First-principles data

α-tin [Fd-3m] by LDA → bulk modulus B 46 GPa [observed: bulk modulus 43 GPa (diamond cubic (alpha))]
NbTiHfN3 [I4mm], biaxial ε_∥ = +1.5%, (110) plane by GGA-PBEsol → ε_⊥ (normal to the (110) plane) -0.585 %
Ir2Cu [I4/mcm] by r²SCAN (remark: doubtful: it includes the strain energy of another functional's geometry) → ΔH_f 0.40 eV atom⁻¹
CoSc3C4 [Immm], [100] axis strained by -3%, remaining dimensions unchanged by r²SCAN → DOS near E_F (about ±0.2 eV) 0.348 states/eV per atom, total energy per atom referenced to zero strain 10.63 meV atom⁻¹, uniaxial stress σ (positive in tension) -10.11 GPa
cinnabar (mercuric sulfide) [P3_221] by PBE+D3(BJ) → bulk modulus B 22 GPa [observed: bulk modulus 19.4 GPa (α (cinnabar), 298 K)]
Ni4Si3Ge [Pm] by GGA-PBE → minimum first-shell distance around Si 2.281 Å, longest Si bond length in the first coordination shell 2.745 Å
ZrHf3O8 [P4/mmm] by GGA-PBE → ΔH_f -3.37 eV atom⁻¹
MoWTaS6 [P3m1], biaxial ε_∥ = +1.5%, (0001) plane by rVV10 → V/N 19.3 Å3/atom
Tl3Co [P4_2/mnm] by GGA-PBEsol → total magnetic moment per atom 0.23 Bohr magnetons per atom
BaSrTa2O6 [P4/mmm] by PET-OMat-S (machine-learned potential) → bulk modulus B 178 GPa
PbAs2O6 [P-31m], at 7.5 GPa by GGA-PBEsol → V/N 12.0 Å3/atom
WReS2Se2 [P3m1], at p = 1.5 GPa by LDA → DOS near E_F (about ±0.2 eV) 0.441 states/eV per atom
NiFeB2 [P2_1/m], [001] axis strained by +1.6%, remaining dimensions unchanged by GGA-PBEsol → avg. NN distance r_NN 1.950 Å, minimum first-shell distance around Fe 2.088 Å, longest Fe bond length in the first coordination shell 2.138 Å
GdLaO2S [P3m1], +1.5% uniaxial deformation along [11-20] by MACE-MPA-0 (machine-learned potential) → total energy per atom referenced to zero strain 1.569 meV atom⁻¹, uniaxial stress σ (positive in tension) 1.791 GPa
WTaS2Te2, sheet by LDA (remark: doubtful) → workfunction 5.76 eV
antimony sulfobromide (SbSBr) [Pnma], biaxial ε_∥ = +1.5%, (001) plane by PBE+D3(BJ) → total energy per atom referenced to zero strain 1.501 meV atom⁻¹, mean in-plane stress (negative in compression) 0.638 GPa